[r2SCAN meta-GGA] NiAl (#12), -1.5% biaxial strain in the (001) plane: volume per atom = 12.4 Å³/atom; vs observed: unstrained NiAl (Pm-3m): volume = 11.96 Å³/atom (diffraction)
[HSE12s] SnMn3 (#194): density of states within about 0.2 eV of the Fermi energy = 0.453 states/eV per atom, spin polarization ratio near the Fermi energy = -48.53 %, max. atomic spin moment ms = 3.880 Bohr magnetons; vs observed: ordered moment = 3 μB (for Mn, by neutron diffraction)
[BEEF-vdW] FeCo2Ge4 (C2/m), +2.4% biaxial strain in the (001) plane, other dimensions held: theoretical band gap = 0.00 eV
[DFT (PBEsol)] Ba2PdNiSb2 (P-6m2), -1.2% biaxial strain in the (0001) plane: out-of-plane strain normal to (0001) = 0.963 %
[Stillinger-Weber (force field)] Zn3Hg3CdSe7 (#160): wavenumber of the lowest-lying optical phonon at the Brillouin zone centre (negative if imaginary) = 20.73 cm-1
[HSE06 hybrid DFT] CsK3Cl8F4 (I4/mmm): theoretical density = 2.360 g cm⁻³, average distance from each atom to its closest neighbor = 2.325 angstrom, cell parameter a = 7.813 angstrom, c-axis lattice parameter = 14.06 angstrom, avg. NN distance at the Cs site (4 neighbors) = 2.907 angstrom
[DFT-LDA] U2KTe6 (#71): density of states within about 0.2 eV of the Fermi energy = 1.998 states/eV per atom, spin polarization ratio near the Fermi energy = 92.77 %, max. atomic spin moment ms = 1.901 Bohr magnetons
[PBEsol+D3(BJ)] C6H2Br2N2O (#19), at 1 GPa: theoretical band gap = 1.90 eV
[DFT (PBEsol)] InAsS4 (#82): C13 = 17.36 GPa, C33 = 29.31 GPa, C44 = 16.07 GPa, Poisson's ratio (Voigt–Reuss–Hill average) = 0.255, vL (polycrystal) = 2.987 km s⁻¹, transverse sound velocity vt of the polycrystalline aggregate = 1.712 km s⁻¹
[HSE06+D3] HgCl2 (#62), +4.5% biaxial strain in the (100) plane: theoretical band gap = 4.51 eV; vs observed: unstrained HgCl2 (Pnma): band gap = 4.4 eV
[GW (G0W0 from PBE)] GaAlN2 (#156), -2.4% uniaxial strain along [0001]: theoretical smallest valence-to-conduction band gap at the same k-point = 4.416 eV
[HSE06 hybrid DFT] SnCdCu2SeTe3 (#8): theoretical band gap = 0.62 eV
[DFT (PBEsol)] ScPd2Ni (P4/mmm), spins ferromagnetic: heat of formation = -0.69 eV per atom
[DFT (PBEsol)] Ni2FeV (#123) (remark: doubtful): volume per atom = 10.9 Å³/atom
[DFT-LDA] ZrVCrN3 (#156): total magnetic moment per atom = 0.34 μB per atom
[PET-OMAD-S (machine-learned potential)] perovskite InBiO3 (#33), -1.6% uniaxial strain along [010]: strain energy per atom = 1.397 meV/atom, uniaxial tensile stress (negative in compression) = -1.995 GPa